Q: What does PBEsol give for Ba3In2Sn3 (Cmcm)?
A: The E_f is -0.62 eV atom⁻¹.

Q: What does r2SCAN give for LiMgPO4 (Pnma)?
A: The V/N is 9.9 A^3/atom.
In experiments on it, the volume is 10.05 Å³/atom (diffraction).

Q: What does r²SCAN, for its lowest face give for NaTc₃P₂ (No. 12)?
A: The surface energy γ is 0.38 J/m^2 and the work function is 2.74 eV.

Q: What does r2SCAN give for the (110) surface plane of cubic quadruple perovskite CdMn₇O₁₂?
A: The r2SCAN-calculated oxygen adsorption energy ΔE_O is 1.464 eV, the r2SCAN E_ad(OOH) is 3.12 eV and the E_ads(O) − E_ads(OOH) (r²SCAN) is -1.65 eV.

Q: What does PBEsol give for sulvanite-type copper vanadium selenide?
A: The V/N is 20.9 A^3/atom.

Q: What does HSE06 give for antifluorite dipotassium monoxide?
A: The calculated direct band gap is 3.66 eV.

Task: estimate the r²SCAN+U result for the (001) surface plane of CaVP₂O₇ (No. 2).
Answer: ionisation potential from a semi-local functional 4.80 eV and semilocal EA 1.49 eV

Q: What does r²SCAN+U give for trinickel diborate kotoite?
A: The V/N is 9.1 A^3/atom.
Experimentally, it has a volume of 9.07 Å³/atom (diffraction).

Task: estimate the r²SCAN+U result for the neutral V_O defect in La₃U₂O₁₀ (No. 8) (O-rich growth conditions).
Answer: defect formation energy 1.57 eV

Q: What does HSE06 give for Bi₅CoFe₄O₁₅ (No. 1)?
A: The calculated bandgap is 3.09 eV.

Task: estimate the r²SCANh result for Bi₄SnSi₅O₁₈ (No. 6).
Answer: V/N 14.3 A^3/atom

Q: What does r²SCAN+rVV10 give for Rb₂NaSbSe₄ (No. 121)?
A: The E_f is -0.99 eV atom⁻¹.

Task: estimate the r²SCAN+rVV10 result for CaFe2O4-type BaHo₂O₄.
Answer: shear modulus 68 GPa and tensile modulus 174 GPa

Q: What does r2SCAN give for the (310) surface plane of Cd₂ZnO₃ (No. 36)?
A: The surface energy γ is 0.96 J/m^2.

Task: estimate the r²SCAN+rVV10 result for Cd24Be7PdSe32 (P-43m).
Answer: density ρ 5.52 g/cm3, E_hull (compound itself excluded from the hull) 61 meV per atom, cohesive energy (E_coh) 3.04 eV atom⁻¹ and total density of states (TDOS) at E_F 0.14 per eV per atom

Task: estimate the r2SCAN result for RuGe₂ (No. 12).
Answer: net spin moment 0.00 μB per atom